First-principles data

At the r2SCAN+rVV10 level, Th2HfTe3S3 (P-62m) shows a theoretical density of 8.44 g/cc and a cohesive energy per atom of 5.62 eV/atom. According to the study of a defect (r2SCAN, against HSE06's band edges), N on O's site in Rb2U2O7 (P21/c) has an energy of formation of the defect with the Fermi energy at the gap centre, in the growth limit that favours it of 3.89 eV. At the r2SCAN meta-GGA level, Cl3La3O6W (P63/m) shows an atomic volume of 16.2 Å^3/atom. Experimentally, it has a volume of 16.01 Å³/atom (295 K, diffraction). According to r2SCAN meta-GGA, CoGe2Tb (Cmcm) (remark: 4f moments left out) has a net spin moment of 0.00 Bohr magnetons per atom.